First-principles data

KI in P63/mmc | MACE-MPA-0 (machine-learned potential) | lowest q = 0 optical phonon frequency ν_opt (minus sign if imaginary) 42.28 cm⁻¹
MoNbAl4 in P2 | r²SCAN+D3(BJ) | volume per atom 16 Å3/atom
YAl3Ga2N6 in P3m1, (0001)-plane biaxial strain: -3.6% | PET-OMat-S (machine-learned potential) | ΔE vs. the undeformed cell 42.93 meV/atom | half-trace of the in-plane stress tensor (compression negative) -20.42 GPa
half-Heusler TiNiSi | r²SCAN | calculated band gap 0.9 eV
γ-Ge3N4 in Fd-3m, +0.75% biaxial strain in the (001) plane | PET-MAD-S 1.6 (machine-learned potential) | ΔE vs. the undeformed cell 1.322 meV/atom | half-trace of the in-plane stress tensor (compression negative) 2.873 GPa
SrAl2ZrO6 in P4/mmm | PBE | CBM effective mass 0.63 m₀
TiRuSi in Pnma | PBE (remark: doubtful: it includes the strain energy of another functional's geometry) | formation enthalpy -0.8 eV atom⁻¹
ordered GaP0.4As0.4Sb0.2 in R3m, (0001) biaxial strain, ε_∥ = +3%, ε_⊥ = 0 | PET-OMAD-S (machine-learned potential) | ΔE vs. the undeformed cell 18.66 meV/atom | half-trace of the in-plane stress tensor (compression negative) 4.074 GPa
Ga2AlN3 in P3m1, P3m1 order with 17% unlike pairs | PBEsol | formation enthalpy -0.9 eV atom⁻¹
ordered Pd2Ge0.5Si0.5 in P-6m2, at 3 gigapascals | PBE | volume per atom 15 Å3/atom
CsCu2Br3 in Cmcm | AM05 | directionally averaged hole effective mass (harmonic mean) 1.832 m₀
TlCN2 in P6_3/mmc | PBEsol | ρ_calc 6.350 g/cm³ | avg. NN distance r_NN 1.567 Å | a 3.848 Å | unit cell dimension c 9.966 Å | mean distance d_avg of the 6 nearest atoms from the Tl site 2.551 Å
PtAu in P-6m2, (0001)-plane biaxial strain: +2.25% | revPBE | volume per atom 18 Å3/atom
LaLuF6 in P2/m | PBE | volume per atom 16 Å3/atom
Li2TaNbO6 in C2, -1% biaxial strain in the (100) plane | SCAN (remark: doubtful) | directionally averaged hole effective mass (harmonic mean) 1.727 m₀
Pb3Zn2S3Se2 in R3m | PBEsol | ρ_calc 5.843 g/cm³ | avg. NN distance r_NN 2.543 Å | a 4.046 Å | unit cell dimension c 60.52 Å | mean distance d_avg of the 4 nearest atoms from the Pb site 2.856 Å
ordered Cd0.25Zn0.75S in Pm | SevenNet-0 (machine-learned potential) | volume per atom 22 Å3/atom
rhombohedral antimony in R-3m | r²SCAN | volume per atom 31 Å3/atom; vs expt.: volume = 30.21 Å³/atom (299 K, diffraction)
Cs2RbBiF6 in Fm-3m | PBEsol (remark: doubtful) | lowest q = 0 optical phonon frequency ν_opt (minus sign if imaginary) -87.53 cm⁻¹
PtPdGeSi in P2_1/m, (001) biaxial strain, ε_∥ = +1%, ε_⊥ = 0 | PET-OMat-S (machine-learned potential) | ΔE vs. the undeformed cell 3.095 meV/atom | half-trace of the in-plane stress tensor (compression negative) 3.033 GPa
Pb2CoReO6 in I4/m | PBE | volume per atom 13 Å3/atom
CsCl-type GdCd in Pm-3m | PET-OMat-S (machine-learned potential) | volume per atom 27 Å3/atom
Cd5ZnSSe5 in Pm | PET-OMat-S (machine-learned potential) | formation enthalpy -0.6 eV atom⁻¹
WMoS4 in P-6m2 | r²SCAN+D3(BJ)-ATM | formation enthalpy -1.0 eV atom⁻¹